First-principles data

Measurements on unstrained V2O5 (Pmmn) find a band gap of 2.2 eV (indirect). HSE06 hybrid DFT predicts that α-vanadium pentoxide ([010]–[100] shear strain: +1.5%) has a calculated energy band gap of 3.42 eV. In experiments on unstrained TiAs (P63/mmc), the band gap is 0 eV (metallic, no gap). HSE06 hybrid DFT predicts that hexagonal titanium arsenide in P-6m2 ((0001) in-plane biaxial strain of -2%) has a calculated energy band gap of 0.00 eV.